Calculated properties

Task: estimate the vdW-DF-cx result for a (110)-oriented tetragonal Ta3W2Mo surface (P4/mmm, tetragonal) (9.1 Å thin film).
Answer: N(E) within ~0.2 eV of EF 0.873 states/eV per atom

Q: What does LDA give for monoclinic Nb2TeS2 (Cm, monoclinic)?
A: The N(E) within ~0.4 eV of EF is 0.387 states/eV per atom.

Q: What does HSE06 give for a neutral H vacancy (site 2 of 2) in Cs5H4Br (C2/m) (30-atom cell)?
A: The calculated largest gap near EF is 2.527 eV, the calculated highest occupied to lowest unoccupied eigenvalue gap is 0.812 eV, the total spin magnetic moment of the cell is 1 μ_B and the largest atomic spin magnetic moment is 0.018 μ_B.

Task: estimate the LDA result for tetragonal MgZnGaAl2 (I4mm, tetragonal).
Answer: N(E) within ~0.4 eV of EF 0.237 states/eV per atom

Q: What does optB88-vdW give for a substitutional Ru impurity at the vanadium site in alpha-V2O5 (Pmmn, orthorhombic) (substitution level 1/8)?
A: The total spin magnetic moment of the cell is 1 μ_B and the largest atomic spin magnetic moment is 0.498 μ_B.

Task: estimate the PBEsol result for the (010) surface of HoH2O2Cl (P21/m) (5.4 Å film).
Answer: net magnetization 0.67 μ_B/atom

Q: What does HSE06 give for MgCd2Te2Se (P1)?
A: The ρ is 4.980 g cm⁻³, the mean NN distance is 2.681 angstrom, the lattice parameter a is 7.804 angstrom, the cell length b is 7.809 angstrom, the c-axis length is 7.813 angstrom and the mean nearest-neighbour (NN) distance of tellurium for a coordination number of 4 is 2.816 angstrom.

Task: estimate the BEEF-vdW result for a (100)-oriented tetragonal ordered Mg0.2Hg0.8Se surface (I-4m2, tetragonal) (6.5 Å thin film).
Answer: calculated min. direct gap 0.676 eV

Q: What does HSE06 give for a (100)-oriented tetragonal ordered CdS0.2Se0.8 surface (I-4, tetragonal) (14.3 Å thin film)?
A: The CBM depth below vacuum is 4.73 eV.

Task: estimate the r2SCAN+SOC result for a substitutional Si impurity at the In site in tetragonal Pd2ZnIn (P4/mmm, tetragonal) (substitution level 1/8).
Answer: N(E) within ~0.4 eV of EF 0.333 states/eV per atom

Task: estimate the r2SCAN result for a substitutional Ti impurity at the Ca site (site 1 of 3) in monoclinic Ca6Si2O (P2_1/c, monoclinic) (substitution level 1/24).
Answer: substitution energy E_sub 1.50 eV

Q: What does PBEsol give for a substitutional Ir impurity at the Co site in rhombohedral Mg2Co3CuO8 (R3m, rhombohedral) (substitution level 1/6) (remark: doubtful: the moment doesn't fit the electron count, so bands are partly filled on this k-mesh)?
A: The total spin magnetic moment of the cell is 2.317 μ_B and the largest atomic spin magnetic moment is 0.352 μ_B.

Q: What does r2SCAN give for monoclinic ordered Rb0.5Na0.5PbSb0.5As0.5 (Cm, monoclinic)?
A: The incompressibility is 22 GPa.

Task: estimate the r2SCAN+D3(BJ) result for a nanosheet of monoclinic ordered WS1.5Te0.5 (C2/m, monoclinic) (thickness of 4 layers).
Answer: mean NN distance 2.453 angstrom, separation of the outermost nuclei along the surface normal 23.01 angstrom and average interlayer spacing 6.423 angstrom

Task: estimate the HSE06 result for the (100) surface of LaPtGe3 (P2/m) (4.2 Å film).
Answer: calculated Eg 0.00 eV

Task: estimate the r2SCAN result for Hg substituting for Ga (site 2 of 2) in MgZrGa6 (P4/mmm) (1 in 24).
Answer: substitution energy E_sub 0.46 eV

Q: What does PBEsol give for tetragonal Al2S2Te (I4_1md, tetragonal)?
A: The effective mass of electrons is 0.37 m_0.

Q: What does PBEsol give for MgAl2S4 (I-42m)?
A: The effective mass of electrons is 0.43 m_0.

As measured, undoped AgCd2GaS4 (Pmn21) has a band gap of 2.15 eV (300 K).
Q: What does PBE0 give for a substitutional Ti impurity at the Ga site in orthorhombic AgCd2GaS4 (Pmn2_1, orthorhombic) (substitution level 1/4)?
A: The calculated largest gap near EF is 2.242 eV, the calculated highest occupied to lowest unoccupied eigenvalue gap is 2.242 eV, the total spin magnetic moment of the cell is 1 μ_B and the largest atomic spin magnetic moment is 0.833 μ_B.

Task: estimate the HSE06 result for a substitutional Si impurity at the Al site in tetragonal NbPd2Al (P4/mmm, tetragonal) (substitution level 1/8) (remark: doubtful: the average over energy may be far from the value at the Fermi level itself, and can even change the other way).
Answer: N(E) within ~0.4 eV of EF 0.497 states/eV per atom

Q: What does HSE06 give for a neutral Sn vacancy (site 5 of 5) in Sn5Ge2Si9 (P1) (32-atom cell, from the pure elements) (remark: doubtful: it includes the strain energy of another functional's geometry)?
A: The formation energy E_f is 1.40 eV.

Task: estimate the r2SCAN+D3(BJ)-ATM result for a neutral Sn vacancy defect in tetragonal Pt9InSn2 (P4/mmm, tetragonal) (24-atom simulation cell, with respect to the elemental phases).
Answer: formation energy E_f 2.98 eV

Q: What does N12 give for a (101)-oriented tetragonal CuSn4 surface (P4/nbm, tetragonal) (4.3 Å thin film)?
A: The N(E) within ~0.2 eV of EF is 0.453 states/eV per atom.

Q: What does HSE06 give for a (11-20)-oriented trigonal CsAgTeCl6 surface (P312, trigonal) (3.5 Å thin film) (remark: doubtful: it includes the strain energy of another functional's geometry)?
A: The surface energy γ is 0.23 J/m².